First-principles data

## Hg4Te3Se in P-43m
PBE0 results
calculated Eg: 0.00 eV

## trigonal Mo2SeTe3 in P3m1
PBE+D3(BJ) results
a-axis lattice constant: 3.441 angstrom
unit-cell edge length c: 13.45 angstrom
theoretical density: 7.872 g cm⁻³
mean nearest-neighbour distance: 2.657 angstrom

## Ag3In3Sb2 in Pmm2
MACE-MPA-0 (machine-learned potential) results
frequency of the lowest Γ-point optical mode (negative values denote imaginary frequencies): 19.51 cm-1

## SiCO4 in Cmmm, at 2 GPa
HSE06@PBE results
calculated Eg: 4.31 eV

## trigonal ScGe2SbS5 in P3m1
DFT (LDA) results
orientationally averaged effective hole mass (harmonic average): 0.658 m₀

## rhombohedral K2SrC2O6 in R-3m
LDA+U results
me*: 0.71 m₀

## tetragonal InGaTe2 in I4/mcm, +1.6% [001] uniaxial strain
PET-OMAD-S (machine-learned potential) results
average volume per atom: 28.5 Å³ per atom

## orthorhombic NbV3Si4 in Pmmm
DFT (r2SCAN) results
ΔHf: -0.31 eV atom⁻¹

## orthorhombic Ni3GeSi2 in Pmm2, +1% (001) biaxial strain
DFT (PBE) results
longest Ni–neighbour distance in the first coordination sphere: 2.742 angstrom
relative change in the (001) interplanar spacing: -0.519 %

## hexagonal diiron silicide (Fe2Si) in P6_3/mmc
DFT (PBE) results
net magnetization: 1.22 μB per atom

## TaZr5C4Si2 in P-3m1
DFT (LDA) results
mean density of states in a window of roughly ±0.4 eV centred on EF: 0.282 states/eV per atom

## trigonal ScAl4BN6 in P3m1, at a pressure of 1.5 GPa
DFT (PBEsol) results
calculated smallest direct gap: 2.372 eV

## orthorhombic strontium titanium trioxide (SrTiO3) in Amm2, +2% (010) biaxial strain, out-of-plane dimension fixed
DFT (PBE) results
remark: without LO-TO splitting
ω_max(Γ): 556 cm-1
experiment: unstrained SrTiO3 (cubic perovskite, Pm-3m): highest zone-centre phonon 544 cm⁻¹ (single crystal, 300 K, infrared ellipsometry)

## orthorhombic MnCoPdNi in Pmm2, +1% (010) biaxial strain
WC results
mean density of states in a window of roughly ±0.2 eV centred on EF: 0.851 states/eV per atom
average Fermi velocity: 2.620 10⁵ m/s
electron spin polarization in an energy window around EF: -41.32 %
highest spin magnetic moment among all atomic sites: 3.269 μ_B

## Na3As-type Rb3As in P63/mmc
DFT (PBE) results
average volume per atom: 44.9 Å³ per atom

## zinc-blende cadmium(II) telluride
DFT (PBE) results
remark: doubtful
static dielectric constant: 13.2
experiment: static permittivity 10.2 (zincblende, 300 K)